Simulation summary

| compound | space group | case | theory | remark | result | experimental value |
|---|---|---|---|---|---|---|
| WSiC2 | Pmc21 | on the lattice of TiSiC2 | DFT-PBEsol | doubtful: it relaxed to a cell whose proportions differ from the given one's by over 8% | DOS within ~0.2 eV of EF 0.299 states/eV per atom | - |
| NaNiO2 | P21/c, monoclinic | - | DFT-PBEsol | - | DOS within ~0.2 eV of EF 0.198 states/eV per atom; spin polarisation of the electronic states near the Fermi level 94.75 %; maximum local spin moment 0.720 Bohr magnetons | NaNiO2 (monoclinic Jahn-Teller distorted layered structure, C2/m): ordered moment 1 μB (powder, for Ni, neutron diffraction) |
| hexagonal Ni3Sn | - | +1.6% biaxial strain in the (10-10) plane | DFT-HSE06 | - | DOS within ~0.2 eV of EF 0.327 states/eV per atom; total energy per atom referenced to zero strain 6.140 meV atom⁻¹; mean biaxial stress (tension positive) 4.798 GPa | - |
| Co3N | P6322 | - | r2SCAN+rVV10 | - | DOS within ~0.2 eV of EF 0.925 states/eV per atom; spin polarisation of the electronic states near the Fermi level -66.66 %; maximum local spin moment 1.295 Bohr magnetons | - |
| Mo2N | P63/mmc, hexagonal | - | HSE12s+SOC | - | DOS within ~0.2 eV of EF 0.519 states/eV per atom | - |
| Al4N3P | P3m1, trigonal | at 6 GPa | DFT (LDA) | - | DOS within ~0.2 eV of EF 0.107 states/eV per atom | - |
| NbRuRhAl | P4mm, tetragonal | - | HISS+SOC | - | DOS within ~0.2 eV of EF 0.427 states/eV per atom; Fermi velocity averaged over the Fermi surface 5.224 10⁵ m/s | - |
| SrYPt2Ga2 | P-3m1, trigonal | - | AM05 | - | DOS within ~0.2 eV of EF 0.555 states/eV per atom | - |
| Ga3AlN2P2 | R3m, rhombohedral | - | DFT-r2SCAN | - | DOS within ~0.2 eV of EF 0.059 states/eV per atom | - |
| ordered Ta0.5Nb1.5Au | Amm2, orthorhombic | - | MS-PBEl | - | DOS within ~0.2 eV of EF 0.622 states/eV per atom | - |
| SrLaSi2 | Pmc21, orthorhombic | - | r2SCAN+SOC | - | DOS within ~0.2 eV of EF 0.768 states/eV per atom | - |
| HgNi | Pm-3m, cubic | -2.25% biaxial strain in the (001) plane, other dimensions held | HISS | - | DOS within ~0.2 eV of EF 0.330 states/eV per atom; Fermi velocity averaged over the Fermi surface 10.38 10⁵ m/s; total energy per atom referenced to zero strain 13.73 meV atom⁻¹; mean biaxial stress (tension positive) -7.101 GPa | - |
| MgIrAgIn | F-43m | - | MS-B86bl | - | DOS within ~0.2 eV of EF 0.392 states/eV per atom; Fermi velocity averaged over the Fermi surface 8.038 10⁵ m/s | - |
| MoAl2Cu | P4/mmm | - | MS-B86bl | - | DOS within ~0.2 eV of EF 0.530 states/eV per atom | - |
| Sr2Ru2NiIrAs4 | C222, orthorhombic | -3.6% biaxial strain in the (010) plane | rev-vdW-DF2 | - | DOS within ~0.2 eV of EF 0.490 states/eV per atom; total energy per atom referenced to zero strain 21.39 meV atom⁻¹; mean biaxial stress (tension positive) -5.240 GPa | - |
| Ti3AlC | Pm-3m, cubic | - | optB88-vdW | - | DOS within ~0.2 eV of EF 0.601 states/eV per atom | - |
| ZrV5Sn2 | P-4m2, tetragonal | - | DFT-PBEsol | - | DOS within ~0.2 eV of EF 1.150 states/eV per atom | - |
| W2RhCo | I4/mmm, tetragonal | - | vdW-DF-cx | - | DOS within ~0.2 eV of EF 0.522 states/eV per atom; Fermi velocity averaged over the Fermi surface 6.301 10⁵ m/s | - |
| ordered BaZn0.5Cd0.5 | Fm-3m, cubic | - | MS1 | - | DOS within ~0.2 eV of EF 0.740 states/eV per atom; Fermi velocity averaged over the Fermi surface 4.996 10⁵ m/s | - |
| AgNi5 | Pmmm, orthorhombic | on the lattice of AgCu5 | DFT-r2SCAN | - | DOS within ~0.2 eV of EF 1.182 states/eV per atom; spin polarisation of the electronic states near the Fermi level -74.85 %; maximum local spin moment 0.799 Bohr magnetons | - |
| ordered W0.5Mo0.5Si | Imm2, orthorhombic | - | vdW-DF-cx | - | DOS within ~0.2 eV of EF 0.368 states/eV per atom; Fermi velocity averaged over the Fermi surface 4.540 10⁵ m/s | - |
| SrAu4P2 | R-3m, rhombohedral | - | DFT (LDA) | - | DOS within ~0.2 eV of EF 0.222 states/eV per atom | - |
| TiW4 | R-3m, rhombohedral | on the lattice of TiTa4 | DFT (LDA) | - | DOS within ~0.2 eV of EF 0.518 states/eV per atom | - |
| Cu3Au-type Pt3Ge | - | - | DFT-r2SCAN | - | DOS within ~0.2 eV of EF 0.357 states/eV per atom; Fermi velocity averaged over the Fermi surface 3.374 10⁵ m/s | - |
| MgNiTh2N4 | Pmm2, orthorhombic | +3% shear strain between [001] and [100] | DFT-PBEsol | - | DOS within ~0.2 eV of EF 0.248 states/eV per atom; total energy per atom referenced to zero strain 1.477 meV atom⁻¹; τ 1.082 GPa | - |
| Ta4ZrRh | P4/mmm, tetragonal | - | AM05 | - | DOS within ~0.2 eV of EF 0.977 states/eV per atom | - |
| YRhAu2 | P4/mmm | - | WC+SOC | - | DOS within ~0.2 eV of EF 0.151 states/eV per atom; Fermi velocity averaged over the Fermi surface 6.019 10⁵ m/s | - |
| BaCu2Sn | R-3m, rhombohedral | on the lattice of BaAu2Sn | r2SCAN+SOC | - | DOS within ~0.2 eV of EF 0.303 states/eV per atom; Fermi velocity averaged over the Fermi surface 6.425 10⁵ m/s | - |
| ScZrV2As2 | I4mm, tetragonal | - | DFT-r2SCAN | - | DOS within ~0.2 eV of EF 0.418 states/eV per atom | - |
| L12 Pt3Sn | Pm-3m | +1% biaxial strain in the (111) plane, other dimensions held | vdW-DF-C09 | - | DOS within ~0.2 eV of EF 0.318 states/eV per atom; Fermi velocity averaged over the Fermi surface 2.952 10⁵ m/s; total energy per atom referenced to zero strain 5.100 meV atom⁻¹; mean biaxial stress (tension positive) 4.841 GPa | - |
| HfV2TaC4 | Pmm2, orthorhombic | on the lattice of TiV2TaC4 | DFT-PBEsol | - | DOS within ~0.2 eV of EF 0.394 states/eV per atom | - |
| NbAuAl2 | P4/mmm | +2% biaxial strain in the (100) plane, other dimensions held | rMS-RPBEl | - | DOS within ~0.2 eV of EF 0.344 states/eV per atom; Fermi velocity averaged over the Fermi surface 4.850 10⁵ m/s; total energy per atom referenced to zero strain 12.45 meV atom⁻¹; mean biaxial stress (tension positive) 6.084 GPa | - |